First-principles data

According to r2SCAN meta-GGA, cubic SrCa<sub>3</sub>Mg in Pm-3m has a magnetic moment at the Mg site of 0.09 μB.
According to r2SCAN meta-GGA, CaMgAu2Al2 in P-3m1 has a Ca 3d PDOS at E<sub>F</sub> (states/eV/Ca atom) of 0.37, an Au 5d PDOS at E<sub>F</sub> (states/eV/Au atom) of 0.065 and an Al 3p PDOS at E<sub>F</sub> (states/eV/Al atom) of 0.52.
According to r2SCAN meta-GGA, cubic Zr<sub>3</sub>Ni<sub>20</sub>B<sub>6</sub> in Fm-3m has an unscreened Drude ħω_p of 2.55 eV, a solar absorptance at zero transmittance of 42 %, a T<sub>vis</sub> of a 10 nm film of 21 % and a mean imaginary part of the interband dielectric function from 800 to 2500 nm of 40.
At the r2SCAN meta-GGA level, tetragonal YCuGa<sub>6</sub> in P4/mmm shows a R(450 nm) of 64 %, a R(550 nm) of 61 %, a R(633 nm) of 62 % and a R(650 nm) of 62 %.
According to r2SCAN meta-GGA, orthorhombic CuAu<sub>6</sub>Al<sub>2</sub> in Fmmm has a R(450 nm) of 57 %, a R(550 nm) of 70 %, a R(633 nm) of 78 % and a R(650 nm) of 79 %.
According to r2SCAN shifted to the HSE06 gap, triclinic TlPuO<sub>3</sub>(SeO<sub>3</sub>) in P1 has a n(589 nm) at 39° from the a axis of 1.98, a refractive index at 589 nm at 23° to the c axis of 2.16 and a principal refractive index at 589 nm (44° from b) of 2.52.
According to r2SCAN+U, CaCo2O4 in Cmcm has a calculated VBM–CBM gap of 1.58 eV.
According to r2SCAN meta-GGA, monoclinic Y<sub>2</sub>AgSn in P2<sub>1</sub>/m has a formation energy from the elements of -0.62 eV atom⁻¹.
According to r2SCAN meta-GGA, orthorhombic GaTaO<sub>4</sub> in Cmmm has an electric field gradient V<sub>zz</sub> at Ga of 5.52 ×10²¹ V/m², a η<sub>Q</sub>(Ga) of 0.71, a magnitude of the Ga quadrupole coupling constant of 22.8 MHz, a highest pure quadrupole resonance frequency of gallium of 12.3 MHz, an electric field gradient V<sub>zz</sub> at Ta of 18.8 ×10²¹ V/m² and a η<sub>Q</sub>(Ta) of 0.82.
As measured, NaFe(TeO3)2 (Pbca) has a volume of 13.78 Å³/atom (293 K, diffraction). At the r2SCAN+U level, NaFe(TeO3)2 in Pbca shows a mean atomic volume of 13.9 Å3/atom.
According to HSE06 hybrid DFT, tetragonal Sr<sub>3</sub>Au<sub>2</sub>Sn in P4/mmm has a calculated VBM–CBM gap of 0.00 eV.
According to r2SCAN meta-GGA, orthorhombic Ca<sub>5</sub>VN<sub>5</sub> in Pbcm has a hole effective mass along c of 1.8 m_e, a hole effective mass along [010] of 2.5 m_e and a hole mass along the a-axis of 20 m_e.
According to r2SCAN meta-GGA, monoclinic NaBaScSi<sub>2</sub>O<sub>7</sub> in P2<sub>1</sub>/m has a dE_g/dP of 51.8 meV/GPa, a calculated ∂E<sub>g</sub>/∂(ln V) of -4.91 eV, a calculated V(∂E<sub>g</sub>^dir/∂V) of -4.91 eV and a bulk modulus of 94.8 GPa.
According to HSE06 hybrid DFT, trigonal KFeCr<sub>2</sub>O<sub>8</sub> in P-3 has a magnitude of the largest Fe magnetic moment within atomic spheres of 4.04 μB.
At the r2SCAN meta-GGA level, tetragonal Pd<sub>5</sub>AuBi<sub>4</sub> in I4 (remark: elastically unstable) shows a mass density of 12.4 g/cm^3.
At the r2SCAN meta-GGA level, tetragonal CmIn in P4/mmm shows a ρ × λ (worst axis) of 57.5 ×10⁻¹⁶ Ω m².
According to r2SCAN meta-GGA, trigonal Sc<sub>3</sub>Pd<sub>4</sub>In<sub>2</sub> in P-3m1 has a CIE 1976 lightness of 70, an a* of 8, a colour coordinate b* of 4 and a metric chroma C*<sub>ab</sub> of 9.
According to r2SCAN meta-GGA, tetragonal CeRh<sub>2</sub>As<sub>2</sub> in P4/nmm has a DOS at E<sub>F</sub> of 0.61 per eV per atom.
According to r2SCAN+rVV10, Rb3Sr2CaCl9 in P-3m1 has an electron DOS effective mass of 0.45 m_e, an effective density of states at the conduction band edge at room temperature of 7.5e+18 cm⁻³, a spacing of the two lowest CBs of 0.99 eV, a hole effective mass of 2.7 m_e, a DOS effective mass m*<sub>DOS</sub> (holes) of 9.5 m_e and an effective density of states in the valence band at room temperature of 7.3e+20 cm⁻³.
According to r2SCAN meta-GGA, Sc4BiAsSe2 in P2/m has a n(As 4s) per atom summed over filled states of 1.6, a centre of gravity of the occupied As 4s states with respect to the Fermi energy of -11.53 eV, a n(As 4p) per atom summed over filled states of 4.1, a centre of gravity of the occupied As 4p states with respect to the Fermi energy of -3.43 eV, a n(Se 4p) per atom summed over filled states of 4.8 and a centre of gravity of the occupied Se 4p states with respect to the Fermi energy of -4.93 eV.
According to r2SCAN meta-GGA, ScZr2In in Cmcm has an electric field gradient V<sub>zz</sub> at Sc of -0.37 ×10²¹ V/m², a η<sub>Q</sub>(Sc) of 0.09, a magnitude of the Sc quadrupole coupling constant of 1.99 MHz, a highest pure quadrupole resonance frequency of scandium of 0.426 MHz, an electric field gradient V<sub>zz</sub> at Zr of 2.05 ×10²¹ V/m² and a η<sub>Q</sub>(Zr) of 0.41.
At the r2SCAN meta-GGA level, rhombohedral KNaGa<sub>2</sub>H<sub>8</sub> in R-3m shows a convex hull distance ΔE<sub>hull</sub> of 0.0 meV atom⁻¹, an E<sub>coh</sub> per atom of 2.40 eV atom⁻¹ and a mass density of 2.19 g/cm^3.
According to r2SCAN meta-GGA, rhombohedral CaSc<sub>2</sub>Zn<sub>9</sub> in R-3m has a R(450 nm) of 46 %, a R(550 nm) of 43 %, a R(633 nm) of 59 % and a R(650 nm) of 62 %.
At the r2SCAN meta-GGA level, tetragonal K<sub>2</sub>CaThF<sub>8</sub> in I-4m2 shows a mean atomic volume of 16.0 Å3/atom.
At the r2SCAN meta-GGA level, La12Co6Zn in Im-3 shows a magnetic moment at the Zn site of 0.05 μB.
According to r2SCAN meta-GGA, orthorhombic Sm<sub>3</sub>Ru<sub>2</sub>Ge<sub>2</sub> in Pbcm has a mean imaginary part of the interband dielectric function from 800 to 2500 nm of 37.
At the r2SCAN meta-GGA level, Co2Rh2Ir3 in C2/m shows a G-modulus of 162 GPa, a Young modulus of 409 GPa, a Poisson's ratio (μ) of 0.26, a mass density of 16.2 g/cm^3, a bulk modulus of 286 GPa and an A^U of 0.46.
At the r2SCAN+rVV10 level, monoclinic Y<sub>2</sub>SnTe<sub>4</sub> in C2/m shows a minimum yttrium–tellurium bond distance d<sub>min</sub> of 3.02 angstrom and a minimum tin–tellurium bond distance d<sub>min</sub> of 3.16 angstrom.
According to r2SCAN meta-GGA, SrPd2Sn3 in C2/m has a DOS at E<sub>F</sub> of 0.33 per eV per atom.
At the r2SCAN+rVV10 level, monoclinic NbOIBr in C2 shows a formation energy from the elements of -1.63 eV atom⁻¹.
According to r2SCAN meta-GGA, RhIr3Si2 in Pmc21 has a bulk elastic modulus of 286 GPa.
According to r2SCAN+rVV10, tetragonal BaRhAuSb<sub>2</sub> in P4/nmm has an electric field gradient V<sub>zz</sub> at Ba of 1.08 ×10²¹ V/m², a η<sub>Q</sub>(Ba) of 0.00, a magnitude of the Ba quadrupole coupling constant of 6.15 MHz, a highest pure quadrupole resonance frequency of barium of 3.07 MHz, an electric field gradient V<sub>zz</sub> at Rh of -4.67 ×10²¹ V/m² and a η<sub>Q</sub>(Rh) of 0.00.